Simulation summary

Task: estimate the r2SCAN result for In5As3Se3 in No. 8.
Answer: modulus of rigidity 20 GPa and Young modulus 51 GPa

Q: What does r2SCAN give for Cu8As in Cmcm?
A: The modulus of rigidity is 43 GPa and the Young modulus is 118 GPa.

Task: estimate the r2SCAN result for Ni7Zn6Ge2 in Fd-3m.
Answer: modulus of rigidity 58 GPa and Young modulus 155 GPa

Task: estimate the r2SCAN result for Gd3MgO in Pm-3m.
Answer: modulus of rigidity 40 GPa and Young modulus 100 GPa

Task: estimate the r2SCAN result for Hf2N in No. 58 (no spin).
Answer: modulus of rigidity 119 GPa and Young modulus 298 GPa

Task: estimate the r2SCAN result for MnCu4Te4 in No. 164.
Answer: modulus of rigidity 13 GPa and Young modulus 33 GPa

Q: What does r2SCAN+rVV10 give for ordered Ge0.5Si0.5O2 in No. 152?
A: The modulus of rigidity is 35 GPa and the Young modulus is 84 GPa.

Q: What does LDA give for InRhEr in No. 189?
A: The modulus of rigidity is 37 GPa and the Young modulus is 102 GPa.

Task: estimate the PBEsol result for Ti5Te4 in I4/m.
Answer: modulus of rigidity 45 GPa and Young modulus 113 GPa

Q: What does r2SCAN+rVV10 give for PdY2Ge in No. 11?
A: The modulus of rigidity is 46 GPa and the Young modulus is 117 GPa.

Q: What does r2SCAN give for GdICl2 in No. 11?
A: The modulus of rigidity is 12 GPa and the Young modulus is 29 GPa.

Q: What does r2SCAN give for V6YGe6 in No. 191?
A: The modulus of rigidity is 110 GPa and the Young modulus is 268 GPa.

Task: estimate the r2SCAN result for Pd5CuSe8 in No. 12.
Answer: modulus of rigidity 21 GPa and Young modulus 58 GPa

Task: estimate the r2SCAN result for Pt3Ni7 in No. 25.
Answer: modulus of rigidity 88 GPa and Young modulus 234 GPa

Q: What does r2SCAN+rVV10 give for Ba3In2Sb4 in Pnnm?
A: The modulus of rigidity is 19 GPa and the Young modulus is 47 GPa.

Q: What does r2SCAN give for Sn2In6Pd in No. 38?
A: The modulus of rigidity is 12 GPa and the Young modulus is 33 GPa.

Task: estimate the r2SCAN+rVV10 result for BaGeO3 in No. 19.
Answer: modulus of rigidity 26 GPa and Young modulus 69 GPa

Task: estimate the r2SCAN+rVV10 result for magnesite (MgCO3) in No. 167.
Answer: modulus of rigidity 74 GPa and Young modulus 185 GPa
Experiment gives MgCO3 (R-3c) a shear modulus of 69.9 GPa (Brillouin scattering) and a Young's modulus of 169.7 GPa (magnesite).

Task: estimate the r2SCAN result for Ru2YP2 in No. 139.
Answer: modulus of rigidity 107 GPa and Young modulus 267 GPa

Q: What does r2SCAN+U give for Ca3Co16SnO32 in R3m?
A: The modulus of rigidity is 67 GPa and the Young modulus is 168 GPa.

Q: What does r2SCAN+rVV10 give for BiI3-type VBr3?
A: The modulus of rigidity is 12 GPa and the Young modulus is 29 GPa.

Q: What does r2SCAN+rVV10 give for Sn3RhSr3 in No. 12?
A: The modulus of rigidity is 23 GPa and the Young modulus is 59 GPa.

Task: estimate the r2SCAN+rVV10 result for AlCdSbTe in No. 31.
Answer: modulus of rigidity 21 GPa and Young modulus 56 GPa

Q: What does r2SCAN give for Al4Ni15V in No. 83?
A: The modulus of rigidity is 105 GPa and the Young modulus is 270 GPa.

Q: What does r2SCAN+rVV10 give for PbSn3 in P-4m2?
A: The modulus of rigidity is 20 GPa and the Young modulus is 52 GPa.

Q: What does r2SCAN give for IrNi3Dy4 in No. 25?
A: The modulus of rigidity is 25 GPa and the Young modulus is 70 GPa.

Task: estimate the r2SCAN result for TlTi3N2 in P63/mmc.
Answer: modulus of rigidity 102 GPa and Young modulus 256 GPa

Q: What does PBEsol give for Sn5Ba3 in No. 63?
A: The modulus of rigidity is 20 GPa and the Young modulus is 50 GPa.

Task: estimate the r2SCAN result for Ti16Na7O32 in No. 6.
Answer: modulus of rigidity 84 GPa and Young modulus 215 GPa

Q: What does r2SCAN give for Y4Se3 in Cmmm?
A: The modulus of rigidity is 38 GPa and the Young modulus is 96 GPa.

Task: estimate the r2SCAN result for SnV2C MAX phase in No. 194.
Answer: modulus of rigidity 80 GPa and Young modulus 201 GPa

Task: estimate the r2SCAN result for Co2MgB2 in No. 139 (no spin).
Answer: modulus of rigidity 117 GPa and Young modulus 292 GPa